* cubic Bi1 K3 O3 (I-43m, #217): DD-r²SCANH with spin-orbit coupling calculated energy band gap 5.35 eV
* wurtzite-derived ZnTiN2: r²SCANh calculated energy band gap 3.43 eV
* orthorhombic In1 N1 Zr3 (Cmcm, #63): DFT (r2SCAN) calculated energy band gap 0.00 eV
* monoclinic Ge6 Li3 O16 Zn3 (P21, #4): DFT (r2SCAN) calculated energy band gap 0.00 eV
* cubic Al1 Fe1 (Pm-3m, #221), nonmagnetic calculation: DFT (r2SCAN) calculated energy band gap 0.00 eV [expt.: Al1 Fe1 (Pm-3m): band gap 0 eV (metallic, no gap)]
* triclinic Hf1 O40 Pb24 Ti7 (P1, #1): r²SCANh calculated energy band gap 3.61 eV
* rhombohedral Ba1 F6 Pb1 (R-3m, #166): hybrid DFT (HSE06) calculated energy band gap 5.52 eV
* tetragonal Al1 Bi2 In1 (I-42d, #122): HSE06 with spin-orbit coupling calculated energy band gap 0.00 eV
* chalcopyrite CuBS2: DD-r²SCANH with spin-orbit coupling calculated energy band gap 2.81 eV [expt.: band gap 3.61 eV (powder, UV-Vis diffuse reflectance)]
* orthorhombic Cu2 Pb1 S2 (Pnma, #62): hybrid DFT (HSE06) calculated energy band gap 1.24 eV
* LuRuB2 (Pnma): DFT (PBEsol) calculated energy band gap 0.00 eV [expt.: band gap 0 eV (orthorhombic LuRuB2 type, a metal, no gap)]
* Y15Ge16VO56 (Cm): hybrid DFT (HSE06) calculated energy band gap 3.78 eV
* tetragonal Be1 N2 Sr2 (I4/mmm, #139): hybrid DFT (HSE06) calculated energy band gap 1.84 eV
* Pb11GaSn4Te16 (Cm): HSEsol calculated energy band gap 0.00 eV
* monoclinic Ga2 Rb2 Se3 (C2/m, #12): hybrid DFT (HSE06) calculated energy band gap 2.01 eV
* tetragonal Cd8 Cu16 Sn7 Te32 Ti1 (I-42m, #121): hybrid DFT (HSE06) calculated energy band gap 0.85 eV
* HoVO4 (I41/amd): DFT (r2SCAN) (remark: 4f levels left out) calculated energy band gap 3.32 eV [expt.: band gap 3.79 eV (optical absorption)]
* monoclinic Ag2 Cd1 S1 Se3 Si1 (Pc, #7): G0W0 with spin-orbit coupling calculated energy band gap 2.10 eV
* trigonal In2 O1 Sc6 (P-3m1, #164): r²SCAN+rVV10 calculated energy band gap 0.00 eV
* tetragonal Ce1 O8 Zr3 (I-42m, #121): hybrid DFT (HSE06) calculated energy band gap 3.90 eV
* tetragonal Hf1 Li1 N1 O1 (I41md, #109): hybrid DFT (HSE06) calculated energy band gap 3.75 eV
* orthorhombic Bi2 Sr1 Te4 (Pnma, #62): DFT (r2SCAN) calculated energy band gap 1.14 eV
* YPSe4 (P-1): optB86b-vdW calculated energy band gap 0.97 eV
* AlNbO4 (Pm): hybrid DFT (HSE06) calculated energy band gap 3.10 eV
* trigonal Cd1 O8 Re2 (P-3m1, #164): rev-vdW-DF2 calculated energy band gap 4.14 eV
* rhombohedral In1 Mg2 O6 Ta1 (R3, #146): hybrid DFT (HSE06) calculated energy band gap 5.52 eV
* zinc-blende MgS: hybrid DFT (HSE06) calculated energy band gap 4.57 eV
* monoclinic I2 Mg1 O6 (P21, #4): DFT (r2SCAN) calculated energy band gap 4.04 eV
* hexagonal Al1 In1 O3 (P63/mmc, #194): evGW0 calculated energy band gap 5.01 eV
* monoclinic Ca8 Ge1 O40 Sn15 (Cm, #8): hybrid DFT (HSE06) calculated energy band gap 3.27 eV
* Y2Ti3O9 (Pnma): DD-r²SCANH with spin-orbit coupling calculated energy band gap 4.26 eV
* orthorhombic B3 Ba5 C1 N1 O9 (C2221, #20): hybrid DFT (HSE06) calculated energy band gap 5.12 eV